Li6CSe (R-3m) was studied in AM05 (remark: without LO-TO splitting), where its top zone-centre optical mode equals 564 cm^-1.

Hf6NiSb2 (P-62m) was studied in rSCAN, where its density of states N(E) averaged over approximately E_F ± 0.2 eV equals 0.522 states/eV per atom.

Within PBE, cubic perovskite CsCdF3 (remark: without LO-TO splitting) is found to have a top zone-centre optical mode of 334 cm^-1.

Within PBEsol, a nanosheet of SnSSe is found to have an E_vac − E_VBM of 6.13 eV.

Within PBE, CaMg2Al2 intermetallic (Cm) is found to have a density of states N(E) averaged over approximately E_F ± 0.2 eV of 0.402 states/eV per atom.

scandium indium aluminum nitride (ScIn2Al2N5) (R3m) was studied in PBEsol, where its atomic volume equals 13.2 Å³ per atom.

Ti3V2CN4 (R-3m) (uniaxial strain ε = +2.4% along [11-20]) was studied in LDA, where its atomic volume equals 9.0 Å³ per atom.

La3YO6 (P3m1) (-1% uniaxial strain along [1-100]) was studied in revPBE (remark: doubtful), where its hole eff. mass (directional harmonic avg.) equals 2.314 mₑ.

4H-SiC (uniaxial strain ε = +2.4% along [1-100]) was studied in Vashishta (force field), where its strain energy per atom equals 5.901 meV/atom and its uniaxial stress (tension positive) equals 7.540 GPa.

ScB7N8 (Cmm2) was studied in PBE+D3(BJ), where its electron band mass equals 0.73 mₑ.

thallium bismuth selenide (TlBiSe2) (R-3m) ((0001) biaxial strain, ε = -1%) was studied in SevenNet-l3i5 (machine-learned potential) (remark: without LO-TO splitting), where its top zone-centre optical mode equals 141 cm^-1.

Li2MnF6 (P-31m) was studied in HSE03, where its highest spin magnetic moment among all atomic sites equals 2.868 μ_B.

Within LDA, Hf3CN2 (I4/mmm) is found to have a density of states N(E) averaged over approximately E_F ± 0.2 eV of 0.235 states/eV per atom.

Within LDA, TiSi2O6 (C222) ((100)-plane biaxial strain: +2.4%, cell clamped out of plane) is found to have a theoretical lowest direct bandgap of 3.969 eV.

gallium niobium carbide (GaNbC2) (P6_3mc) ((11-20) biaxial strain, ε = -1.5%) was studied in PBEsol, where its a-axis lattice constant equals 3.429 angstrom, its unit cell dimension c equals 10.13 angstrom, its calculated density equals 5.925 g/cm^3, its average nearest-neighbor distance equals 2.017 angstrom, its minimum first-shell distance around Ga equals 2.047 angstrom and its d_max from Ga to its first coordination shell equals 2.110 angstrom.

cobalt silicide (Co2Si) (P6_3/mmc) was studied in PBEsol, where its atomic volume equals 10.3 Å³ per atom. When Co2Si (Pnma) is measured, the volume is 10.89 Å³/atom (diffraction).